DFT results

DFT-PBEsol gives Fr2YInI6 (space group #225) a hole effective mass (harmonic mean over directions) of 0.435 mₑ. DFT (r2SCAN) predicts that Mg2SnSiP4 (space group #82) has a hole effective mass (harmonic mean over directions) of 0.450 mₑ, a G_H of 33.92 GPa, a VRH Young's modulus of 87.78 GPa, a max. Γ phonon freq. (computed cell) of 462.1 cm⁻¹, a mixing enthalpy with respect to I-42d MgSiP2 and I-42d MgSnP2 of 4.572 meV atom⁻¹ and a Poisson's ratio (Voigt–Reuss–Hill average) of 0.294. mBEEF gives SnGeS2 (space group #6) a hole effective mass (harmonic mean over directions) of 0.343 mₑ. rMGGAC predicts that Li2YSbTe4 (space group #10) has a hole effective mass (harmonic mean over directions) of 0.253 mₑ. hybrid DFT (HSE06) predicts that In2Al3As2Sb3 (space group #160) (remark: doubtful: the gap is so narrow that the bands may be inverted) has a hole effective mass (harmonic mean over directions) of 0.148 mₑ. DFT (r2SCAN) predicts that Y2ZnGeO6 (space group R-3) (remark: doubtful) has a hole effective mass (harmonic mean over directions) of 1.614 mₑ. r2SCAN+rVV10 predicts that Tl2NaRhF6 (space group Fm-3m) (remark: doubtful) has a hole effective mass (harmonic mean over directions) of 6.529 mₑ. DFT-PBEsol predicts that ZnP2 (space group #98) has a hole effective mass (harmonic mean over directions) of 0.246 mₑ, a G_H of 41.61 GPa, a VRH Young's modulus of 103.5 GPa, a second-order elastic constant C11 of 89.62 GPa and a second-order elastic constant C12 of 58.89 GPa. Experiment gives ZnP2 (P21/c) a hole mass of 4.27 m_e (along a, exciton reflectivity and transmission spectra). Experiment gives ZnP2 (P43212) a shear modulus of 39.3 GPa (by ultrasound, on a single crystal). DFT-PBEsol predicts that Ti3Pt3GeSi2 (space group Imm2) has a hole effective mass (harmonic mean over directions) of 0.719 mₑ, a G_H of 70.55 GPa, a VRH Young's modulus of 186.6 GPa, a Poisson's ratio (Voigt–Reuss–Hill average) of 0.323, a longitudinal wave velocity of the polycrystalline aggregate of 5.351 km/s and an isotropic aggregate V_S of 2.739 km/s. DFT-PBEsol gives GeN3Cl (space group #11) (remark: doubtful) a hole effective mass (harmonic mean over directions) of 1.138 mₑ. DFT-PBEsol predicts that KSnAs (space group #156) has a hole effective mass (harmonic mean over directions) of 0.335 mₑ, a G_H of 15.27 GPa, a VRH Young's modulus of 38.57 GPa, a second-order elastic constant C11 of 60.28 GPa and a second-order elastic constant C12 of 16.58 GPa. MS2 gives LaPO3 (space group #160) a hole effective mass (harmonic mean over directions) of 1.453 mₑ.